Simulation summary

Calculations on TiVSi2 [Pmmm] with DFT-LDA yield a formation energy of -0.49 eV/atom.

Calculations on YSc2N3 [C2/m] with PET-OMat-S (machine-learned potential) yield a formation energy of -1.86 eV/atom.

Calculations on Ni3Sb2PBr [C2] with DFT (PBEsol) yield a V/N of 17.2 Å³ per atom.

With DFT (PBEsol), we obtain for BaHg [Pm-3m] (using the SrHg cell parameters) an average nearest-neighbor distance ⟨d_NN⟩ of 3.395 Å and an average nearest-neighbor distance at the 8-coordinate Ba site of 3.395 Å.

With DFT (PBEsol), we obtain for ordered Ta0.5Nb0.5C [P4/mmm] a density of states within about 0.2 eV of the Fermi energy of 0.332 states/eV per atom, an average v_F of 8.660 10⁵ m/s, a G_Hill of 209.1 GPa, a polycrystalline Young's modulus (Hill) of 519.0 GPa, an elastic constant C11 of 593.7 GPa and an elastic constant C12 of 253.0 GPa.

Calculations on Rb2MoCl6 [Fm-3m] with PET-OMat-S (machine-learned potential) yield a V/N of 30.1 Å³ per atom.

With DFT (PBE), we obtain for MnP-type NiSi (uniaxial [001] strain of +2.4%) a softest optical mode frequency at q = 0 (negative if unstable) of 147.0 cm-1.

With HSE06@PBE, we obtain for BaAl2HfO6 [R32] (external pressure of 6 GPa) a calculated band gap E_g of 5.04 eV.

With hybrid DFT (HSE06), we obtain for CrBO3 [R-3c] a net spin moment of 0.60 μB per atom.

With PBE0@PBE, we obtain for Ga2AlN3 [Cc] a calculated lowest direct bandgap of 4.242 eV. Experimentally, Ga2AlN3 (alloy, P63mc) has a band gap of 4.09 eV (film, photoluminescence peak).

Calculations on MgAgAs-type LuPtSb with DFT-LDA yield a formation energy of -1.20 eV/atom.

With SevenNet-l3i5 (machine-learned potential), we obtain for Pd9Al2Ge [P-3m1] a softest optical mode frequency at q = 0 (negative if unstable) of -37.66 cm-1.

With vdW-DF-cx, we obtain for ordered Ba0.5Sr0.5HfO3 [P4/mmm] ((001) in-plane biaxial strain of +1.6%, no out-of-plane cell relaxation) a strain energy of 9.430 meV/atom and an average of the two in-plane principal stresses (tension taken as positive) of 6.305 GPa.

With DFT (r2SCAN), we obtain for InScO3 [P3m1] (+1.2% biaxial strain in the (11-20) plane) (remark: doubtful) a harmonic average of the effective mass of holes over crystal directions of 1.335 m₀.

With PET-OMat-S (machine-learned potential), we obtain for ordered Mg0.5Zn0.5Se [P63mc] a V/N of 25.3 Å³ per atom.

With r²SCAN+rVV10, we obtain for SrCdO2 [P4/mmm] (using the SrFeO2 cell parameters) a density of states within about 0.2 eV of the Fermi energy of 0.125 states/eV per atom.

Calculations on ordered CdSe0.5Te0.5 [R3m] (+1.5% biaxial strain parallel to (0001)) with r²SCAN+D4 yield a strain energy of 3.361 meV/atom and an average of the two in-plane principal stresses (tension taken as positive) of 1.145 GPa.

Calculations on BaGdSi4 [Immm] (+1% biaxial strain in the (010) plane) with DFT (PBEsol) yield a net spin moment of 1.14 μB per atom.

Calculations on B2 MgAg [Pm-3m] ((001) in-plane biaxial strain of +3%, no out-of-plane cell relaxation) with EAM (force field) (remark: without LO-TO splitting) yield a highest phonon wavenumber at q = 0 (without LO–TO splitting) of 211 cm-1.

Calculations on HfZr2WC4 [Cm] (uniaxial [001] strain of +0.5%) with DFT (PBEsol) yield a V/N of 11.8 Å³ per atom.

Calculations on delta-NbN with DFT-LDA yield a density of states within about 0.2 eV of the Fermi energy of 0.501 states/eV per atom.

With DFT (PBE), we obtain for β-Si3N4 [P63/m] (initial space group P63/m) a calculated lowest direct bandgap of 4.517 eV. Experimentally, Si3N4 (γ, spinel, Fd-3m) has a band gap of 5.05 eV.

With DFT (r2SCAN), we obtain for GeSi3C3Sn [Pm] a formation energy of 0.27 eV/atom.

With DFT (PBE), we obtain for PtNi3 [C2/m] (-1% uniaxial strain along [010]) a V/N of 12.2 Å³ per atom.

Calculations on ordered In0.5Al0.5N [P3m1] with DFT (PBE) yield a V/N of 13.3 Å³ per atom.

Calculations on Al3InP4 [P-43m] (-0.5% biaxial strain in the (001) plane) with DFT (PBEsol) (remark: without LO-TO splitting) yield a highest phonon wavenumber at q = 0 (without LO–TO splitting) of 427 cm-1.

With GFN1-xTB (tight binding), we obtain for gamma-CuBr a calculated lowest direct bandgap of 2.183 eV. In experiments on it, the band gap is 2.94 eV (cubic, 300 K, direct).

With DFT (r2SCAN), we obtain for AlGa2PAs2 [Imm2] (remark: doubtful) an effective mass of electrons of 0.36 m₀.

With HSE06@PBE, we obtain for KI [P63/mmc] (external pressure of 1 GPa) a calculated lowest direct bandgap of 4.827 eV. When KI (Fm-3m) at ambient pressure is measured, the optical gap is 5.8 eV (lowest absorption peak).

Calculations on ordered In0.5Ga0.5N [P3m1] (+1.5% biaxial strain parallel to (11-20)) with DFT (PBE) yield a strain energy of 5.134 meV/atom and an average of the two in-plane principal stresses (tension taken as positive) of 4.024 GPa.

Calculations on wurtzite InN [P63mc] with DFT (PBE) yield a volumetric mass density of 6.699 g/cc, an average nearest-neighbor distance ⟨d_NN⟩ of 2.179 Å, a cell length a of 3.573 Å, a lattice parameter c of 5.777 Å and an average nearest-neighbor distance at the 4-coordinate N site of 2.181 Å. Experiment gives it a density of 6.88 g/cm³ (wurtzite, 300 K) and a = 3.54, c = 5.74 Å (wurtzite).

With GLLB-SC, we obtain for ScGe2SbTe5 [P3m1] (remark: doubtful: the k-points may have missed a band edge, or a crossing of bands) an effective mass of electrons of 0.60 m₀.